First-principles data

| Crystal | Symmetry | Case | Method | Remark | Result | experimental value |
|---|---|---|---|---|---|---|
| 1T-HfSe₂ | No. 164 | - | rVV10 | - | calculated energy gap 0.28 eV | band gap 1.13 eV (1T octahedral layered) |
| TlGaTe₂ | - | two-dimensional (2D) nanosheet | PBEsol | - | average nearest-neighbor distance 2.693 Å; z_max − z_min of the atomic positions 5.332 Å; a-axis lattice constant 4.191 Å; average Tl-site bond length (4 nearest neighbors) 2.790 Å | - |
| Cs₆NiCdO₂ | No. 187 | biaxially strained by -1% in the (10-10) plane | PBE | - | average volume per atom 44.0 Å³/atom | - |
| LuTlPI | No. 160 | - | PET-OMat-S+D3(BJ) (machine-learned potential) | - | ΔEf -1.05 eV per atom | - |
| GeBiSbTe4 | C2/m | +0.5% biaxial strain in the (010) plane | r2SCAN | - | average volume per atom 30.9 Å³/atom | - |
| ScInY₂O₆ | No. 146 | - | PBEsol | - | a-axis lattice constant 5.586 Å; cell parameter along the c axis 14.54 Å; density 5.499 g/cm³; average nearest-neighbor distance 2.123 Å; shortest In–X distance (X in the first shell) 2.133 Å; longest center-to-vertex distance in the In coordination polyhedron 2.263 Å | - |
| ZrSiO₄ | No. 150 | - | rigid-ion Morse (force field) | - | average volume per atom 21.3 Å³/atom | ZrSiO4 (I41/amd): volume 10.94 Å³/atom (diffraction) |
| 18R-ZnS | R3m | +0.5% biaxial strain in the (0001) plane | Stillinger-Weber (force field) | - | E_strain 0.295 meV atom⁻¹; mean in-plane stress (negative in compression) 0.476 GPa | - |
| InGa3P3As | Cm | - | PBE | - | average volume per atom 22.9 Å³/atom | - |
| HfSnO₄ | No. 51 | biaxially strained by -1.5% in the (100) plane | r2SCAN | - | average volume per atom 19.9 Å³/atom | - |
| GeBi₂STe₃ | - | two-dimensional (2D) nanosheet | LAK | doubtful | ionization potential 5.28 eV | - |
| Pb2SSe | Amm2 | - | HSE06@PBE | - | calculated energy gap 1.23 eV | PbS0.5Se0.5 (alloy, Fm-3m): band gap 0.33 eV (300 K) |
| GeSi11 | P-4m2 | +1.2% biaxial strain in the (001) plane | PBE | - | average volume per atom 21.0 Å³/atom | - |
| HfNi₂Sb | No. 194 | - | PBEsol | - | density of states within about 0.2 eV of the Fermi energy 0.693 states/eV per atom | - |
| Pt2GePb | Pmn21 | - | PET-OMat-S (machine-learned potential) | without LO-TO splitting | highest optical phonon frequency at Γ 217 cm^-1 | - |
| ordered Ba₀.₅Ca₀.₅ZrO₃ | No. 63 | - | MACE-MPA-0 (machine-learned potential) | - | bulk elastic modulus 148 GPa | - |
| ordered Ge₀.₆Si₀.₄ | No. 166 | - | PET-OMAD-S (machine-learned potential) | - | average volume per atom 21.5 Å³/atom | - |
| W₂HfMoS₄Se₄ | - | two-dimensional (2D) nanosheet | PBE | - | a-axis lattice constant 3.329 Å; unit-cell edge length b 11.61 Å; average nearest-neighbor distance 2.479 Å; z_max − z_min of the atomic positions 3.444 Å | - |
| ordered W₀.₅Mo₀.₅O₃ | No. 123 | under 7.5 GPa pressure | revTPSS | doubtful | density of states within about 0.2 eV of the Fermi energy 0.078 states/eV per atom | - |
| Hf₄ZrTa₅Si₆ | No. 143 | - | PET-OMat-S (machine-learned potential) | - | average volume per atom 17.4 Å³/atom | - |
| ordered Ba₀.₅Sr₀.₅H₂ | No. 123 | - | PBEsol | doubtful | direction-averaged optical dielectric constant 3.963; direction-averaged n(0) 1.991 | - |
| TiGe | No. 216 | - | revTPSS | - | average volume per atom 24.2 Å³/atom | - |
| RbI | No. 194 | at 1 GPa, starting from the wurtzite structure | GW (G0W0@PBE) | - | calculated energy gap 5.96 eV | RbI (rocksalt, Fm-3m) at ambient pressure: band gap 6.1 eV |
| AlScTa₂O₈ | No. 3 | under 12 GPa pressure | LDA | - | average volume per atom 9.9 Å³/atom | - |
| TiMo | No. 12 | uniaxial [001] strain of +0.75% | LDA | - | a-axis lattice constant 9.914 Å; unit-cell edge length b 3.088 Å; cell parameter along the c axis 6.379 Å; density 7.856 g/cm³; average nearest-neighbor distance 2.635 Å; shortest Ti–X distance (X in the first shell) 2.623 Å | - |
| ordered Zr₀.₅Ti₀.₅SSe | - | two-dimensional (2D) nanosheet, uniaxial strain of +1% in the sheet plane, transverse to the shortest primitive vector | PBE | - | CBM depth below vacuum 5.52 eV | - |
| VBi₄Al₇O₁₈ | No. 3 | - | r2SCAN | - | magnetization M 0.07 μB/atom | - |
| ordered PbS₀.₂₅Se₀.₇₅ | No. 123 | - | PBEsol | - | a-axis lattice constant 4.249 Å; cell parameter along the c axis 12.18 Å; density 8.287 g/cm³; average nearest-neighbor distance 2.997 Å | - |
| LaZnNO | No. 129 | - | r2SCAN0 | - | calculated lowest direct band-gap energy E_dir 3.565 eV | - |
| NbPtS₄ | - | two-dimensional (2D) nanosheet | PBEsol | - | E_vac − EF 5.39 eV | - |
| BaMnO₂S | No. 123 | - | RPBE | - | density of states within about 0.2 eV of the Fermi energy 0.647 states/eV per atom; spin polarization near EF 32.73 %; maximum spin magnetic moment on a single atom 3.238 μB | - |
| Fe₂Co₃Ni₃ | No. 99 | biaxially strained by -1.5% in the (001) plane | PBEsol | - | density of states within about 0.2 eV of the Fermi energy 0.853 states/eV per atom; spin polarization near EF -51.22 %; maximum spin magnetic moment on a single atom 2.670 μB; E_strain 4.671 meV atom⁻¹; mean in-plane stress (negative in compression) -4.234 GPa | - |